## AcLi$_2$NaSb$_2$ (P$\bar{3}$m1)
PET-OMat-S (machine-learned potential) results
ΔH$_f$: -0.82 eV per atom

## N$_3$Nb$_2$V (R32), uniaxial [1$\bar{1}$00] strain of +1.6%
DFT (PBEsol) results
electronic DOS in a window of about ±0.2 eV centered on the Fermi energy: 0.147 states/eV per atom
E$_{strained}$ − E$_{unstrained}$: 3.614 meV/atom
uniaxial normal stress (compression negative): 7.511 GPa

## BaI$_6$SrTl$_2$ (R3), uniaxial [0001] strain of +1.5%
r2SCAN meta-GGA results
calculated energy band gap: 3.89 eV

## Ge2S3Te, sheet, -1.6% biaxial strain in its plane
r2SCAN meta-GGA results
average nearest-neighbor distance: 2.442 Å
thickness d from the bottommost to the topmost atom: 3.859 Å
shortest Te–neighbor distance in the first coordination shell: 2.742 Å
first-shell Te bond distance (max.): 2.826 Å

## GeInGaTe4, sheet
DFT (PBEsol) results
ΔH$_f$: -0.15 eV per atom

## Ga2AlAs3 (I-4m2), -1.2% biaxial strain in the (001) plane
PET-OMat-S (machine-learned potential) results
lowest optical-branch frequency at the BZ center (negative for an imaginary mode): 71.30 1/cm

## CoPd$_5$Pt (R3m)
EAM (force field) results
remark: without LO-TO splitting
highest phonon wavenumber at q = 0 (without LO–TO splitting): 250 1/cm

## BaSi$_4$Y (P6/mmm)
PET-OMat-S (machine-learned potential) results
remark: without LO-TO splitting
highest phonon wavenumber at q = 0 (without LO–TO splitting): 401 1/cm

## Mo$_3$Ta$_4$W$_2$ (P$\bar{3}$m1)
r2SCAN meta-GGA results
ΔH$_f$: -0.15 eV per atom

## Al2PN (Amm2)
rev-vdW-DF2 results
ΔH$_f$: -0.54 eV per atom

## As$_4$CdGe$_2$Mg (C2), C2 site ordering
r2SCAN meta-GGA results
ΔH$_f$: -0.26 eV per atom

## Al$_4$O$_8$Si (C2/m)
MACE-MPA-0 (machine-learned potential) results
modulus of rigidity (Hill average): 107.3 GPa
E$_{Hill}$: 270.2 GPa
Poisson's ratio (Voigt–Reuss–Hill average): 0.259
speed of sound (longitudinal, polycrystalline): 9.796 km s⁻¹
polycrystalline transverse sound velocity: 5.585 km s⁻¹
Θ$_D$ (elastic): 863.5 K

## C$_4$H$_8$N$_3$O$_4$P (P1)
rVV10 results
remark: doubtful
electron effective mass m*: 4.73 mₑ

## Ni$_3$PtTa$_8$ (I4$_1$22)
PET-OMat-S (machine-learned potential) results
cell volume per atom: 16.2 A^3/atom

## A15 V3Ir (Pm-3n), +2.4% biaxial strain in the (110) plane
DFT (PBEsol) results
cell volume per atom: 13.7 A^3/atom
experiment: unstrained V3Ir (Pm-3n): volume 13.70 Å³/atom (diffraction)

## Mo3Rh2Ni (P-6m2)
PET-OMat-S (machine-learned potential) results
elastic constant C$_{44}$: 94.90 GPa
Poisson's ratio (Voigt–Reuss–Hill average): 0.379
speed of sound (longitudinal, polycrystalline): 5.365 km s⁻¹
polycrystalline transverse sound velocity: 2.369 km s⁻¹
Θ$_D$ (elastic): 327.5 K